First-principles data

| Compound | Space group | Case | Method | Calculated energy band gap [eV] | experimental value |
|---|---|---|---|---|---|
| Cd5Se2Te3 | Imm2 | (100) surface, 6.7 Å film | HSE06 | 2.25 | bulk CdSe0.4Te0.6 (alloy): band gap = 1.32 eV (minimum of gap versus composition) |
| Cu4 Rh1 Zn5 (101) surface | P4/mmm | film 8.7 angstroms in thickness | HSEsol | 0.00 | - |
| Ag1 La1 O1 Se1 | P4/nmm | - | HISS+SOC | 2.46 | - |
| YInO3 | Pnma | - | HISS | 5.21 | YInO3 (P63cm): band gap = 3.8 eV (powder, diffuse reflectance edge) |
| Hf2Se (dihafnium selenide) | - | slab cut parallel to the (0001) plane, ~12 Å thick | r2SCAN | 0.00 | - |
| CrAs2 (chromium diarsenide) | C2/m | - | PBEsol | 0.00 | - |
| Eu1 Ge1 Pt1 | P213 | - | HSE06 | 0.00 | band gap = 0 eV (metallic, no gap) |
| In1 Pd3 (0001) surface | P63/mmc | film 15.9 angstroms in thickness | HISS | 0.00 | - |